Computed values

Q: What does r2SCAN+rVV10+SOC give for FeAsSe (space group P21/c, no. 14)?
A: The volume is 16 Å³ per atom.

Q: What does r2SCAN meta-GGA give for KBaBi (space group F-43m, no. 216)?
A: The calculated smallest direct gap is 1.560 eV.

Task: estimate the HSE06 hybrid DFT result for Sc2InAl2N5 (space group R-3m, no. 166).
Answer: mean electron mass 0.45 electron masses

Task: estimate the HSE06 hybrid DFT result for D03 Fe3Ge (+1.2% uniaxial strain along [111]) (remark: without LO-TO splitting).
Answer: top optical phonon 265 cm⁻¹

Q: What does MACE-MPA-0 (machine-learned potential) give for Cs2HOCl (space group P21/m, no. 11)?
A: The energy of formation is -1.7 eV per atom.

Q: What does DFT (PBEsol) give for Cd3ZnSe3Te (space group P3m1) (remark: without LO-TO splitting)?
A: The top optical phonon is 217 cm⁻¹.

Q: What does PET-OMat-S+D3(BJ) (machine-learned potential) give for Cd4SeS2Te (space group Pm, no. 6)?
A: The bulk modulus is 51 GPa.

Task: estimate the r2SCAN+SOC result for LaAg2Si2 (space group I4/mmm, no. 139).
Answer: energy of formation -0.5 eV per atom

Q: What does PBEsol+SOC give for IrAsO4 (space group I41md)?
A: The density of states within about 0.4 eV of the Fermi level is 0.342 states/eV per atom and the largest spin moment on one atom is 0.021 μB.

Q: What does MACE-MPA-0 (machine-learned potential) give for AlVO4 (space group F-43m)?
A: The shear modulus (Hill average) is 21.29 GPa, the Young's modulus (Hill average) is 59.38 GPa, the elastic constant C11 is 112.0 GPa, the elastic constant C12 is 84.88 GPa, the elastic constant C44 is 28.78 GPa and the Poisson's ratio (Hill average) is 0.395.

Task: estimate the HSE06 hybrid DFT result for IrAgCuAl (space group F-43m) (remark: without LO-TO splitting).
Answer: top optical phonon 275 cm⁻¹

Task: estimate the DFT (PBEsol) result for Sc4As3S (space group Cmmm, no. 65) (-1% biaxial strain in the (001) plane) (remark: without LO-TO splitting).
Answer: top optical phonon 294 cm⁻¹

Q: What does r2SCAN meta-GGA give for Sr2CaAu3Si6 (space group C2/m, no. 12)?
A: The density of states within about 0.4 eV of the Fermi level is 0.238 states/eV per atom.

Task: estimate the QSGW result for ZnAl2GeN4 (space group Pm, no. 6) (on the lattice of ZnAl2SnN4).
Answer: calculated smallest direct gap 3.557 eV

Experiment gives NiSn (P63/mmc) a volume of 18.18 Å³/atom (diffraction).
Task: estimate the HSE06 hybrid DFT result for NiSn (space group P63/mmc, no. 194).
Answer: volume 17 Å³ per atom

Task: estimate the r2SCAN meta-GGA result for Sc2GeSe (space group R-3m, no. 166) (+1.12% shear strain between [0001] and [1-100]).
Answer: mean distance to the nearest neighbour 2.718 Å, shortest distance from Ge to its first shell of neighbours 2.694 Å and longest distance from Ge to its first shell of neighbours 2.708 Å

Task: estimate the r2SCAN meta-GGA result for HgZn3Se4 (space group P3m1).
Answer: energy of formation -0.7 eV per atom

Q: What does SevenNet-0 (machine-learned potential) give for Heusler FeCo2Ge (space group Fm-3m) (+1.2% uniaxial strain along [110])?
A: The volume is 12 Å³ per atom.

In experiments on NaH2N (Fddd), the volume is 11.79 Å³/atom (diffraction).
Task: estimate the DFT-LDA result for NaH2N (space group P-421m, no. 113).
Answer: volume 9 Å³ per atom

Task: estimate the optB88-vdW result for Rb4AgH5 (space group R-3m, no. 166).
Answer: volume 22 Å³ per atom

Task: estimate the DFT (PBEsol) result for ScIn2AlN4 (space group R-3m).
Answer: static permittivity 38

Q: What does SevenNet-l3i5 (machine-learned potential) give for CoNiCu8 (space group P2/m, no. 10)?
A: The volume is 12 Å³ per atom.

Q: What does PET-OMat-S+D3(BJ) (machine-learned potential) give for ZrSHCl (space group R3m, no. 160)?
A: The lowest optical phonon at the zone centre (negative if imaginary) is 186.4 cm⁻¹.

Q: What does DFT (PBEsol) give for B7P2As3Sb2 (space group R3m)?
A: The bulk modulus is 133 GPa.